crystal & symmetry & system & functional & remark & calculated band gap [eV] & measured \\
\hline
VMoGeSi3 & Amm2 & P = 4.5 GPa & WC & - & 0.00 & - \\
Pb2HfTiO6 & I4/m & (001) in-plane biaxial strain of -2.25% & HSE06 & doubtful: the step to a band edge, which was taken from another method's bands, may not hold here & 3.37 & - \\
Cs2Mg3N2Se & P6/mmm & - & HSE06@PBE & - & 0.90 & - \\
KLiO8Cl2 & R-3m & P = 5 GPa & PBE0@PBE & - & 9.12 & - \\
ordered Mg0.5Zn0.5O & R-3m & - & SCAN & - & 3.02 & Mg0.5Zn0.5O (alloy): band gap 4.5 eV (film) \\
Ba2LaRuO6 & R-3 & - & r2SCAN & - & 1.00 & - \\
ordered Mg0.5Hg0.5S & R3m & (0001) in-plane biaxial strain of -2.4% & PBEsol & - & 0.70 & - \\
Ba2LaTaO6 & C2/m & (001) in-plane biaxial strain of +2% & LDA & - & 3.52 & - \\
ordered Zn0.5Cd0.5Te & R3m & - & optB88-vdW & - & 0.00 & - \\
ordered Hf0.5Ti0.5O2 & I-4m2 & P = 12 GPa & GLLB-SC & - & 4.45 & Hf0.5Ti0.5O2 (orthorhombic, Pbcn): optical gap 3.42 eV (film, annealed, indirect allowed transition, XPS Hf:Ti 0.38:0.62, optical absorption) \\
NaFeAs & P4/nmm & (001) in-plane biaxial strain of +1.2% & PBEsol & - & 0.00 & - \\
ordered Sn0.5Ge0.5O & P4mm & - & GW (G₀W₀@PBE) & - & 0.95 & - \\
BaN2 & C2/c & -3.6% [100] uniaxial strain & PBE+D4 & - & 0.00 & - \\
BiAs & R3m & - & revPBE & - & 0.00 & - \\
SnSb2O6 & R3 & 50% unlike-species pairs, R3 ordering & r2SCAN & - & 1.81 & - \\
cubic CsO4Cl & - & (111) in-plane biaxial strain of +2.4% & HSE06@PBE & - & 7.14 & - \\
stannite Cu2CdSnSe4 & I-42m & - & HSE06 & - & 0.60 & band gap 0.89 eV \\
ordered FeGa1.5Al1.5 & P2/m & - & PBEsol & - & 0.26 & - \\
GeSc2Se2Te2 & Imm2 & (001) in-plane biaxial strain of -2% & r²SCANh & doubtful: the step to a band edge, which was taken from another method's bands, may not hold here & 0.84 & - \\
ScAlO3 & C2/m & - & LDA & - & 3.94 & - \\
TlAl2CAs & P4mm & - & PBEsol & - & 0.00 & - \\
Pb3Zr2TiO9 & Amm2 & (100)-plane biaxial strain: -4.5%, cell clamped out of plane & PBE & - & 2.68 & - \\
Mg2ZnO3 & Immm & -2% biaxial strain in the (010) plane & HSE06@PBE & - & 4.69 & - \\
ordered MgSe0.4Te0.6 & C2/m & under +1.12% shear between [100] and [010] & PBE0 & - & 2.16 & - \\
ordered Ge0.5Sn0.5O2 & P-4m2 & - & GW (G₀W₀@PBE) & - & 1.58 & - \\
Fe2Co5 & I4/mmm & (001) in-plane biaxial strain of -0.5% & LDA & doubtful & 0.00 & - \\
Ba3WO6 & R-3 & (0001) in-plane biaxial strain of +1.6% & PBE0@PBE & - & 5.38 & - \\
Pt3SSe5 & P3m1 & -1.5% [11-20] uniaxial strain & LDA & - & 0.00 & - \\
SnCSi2O8 & C2 & - & mBJ & - & 4.75 & - \\
BeZnSeTe & Pmm2 & (100) in-plane biaxial strain of +2.4% & PBE+D3(BJ) & - & 1.19 & - \\
Cd6SeTe5 & P2/m & - & rSCAN & - & 0.00 & - \\
zinc-blende AlP & F-43m & - & GW (G₀W₀@LDA) & - & 2.40 & band gap 2.45 eV (300 K, indirect absorption edge) \\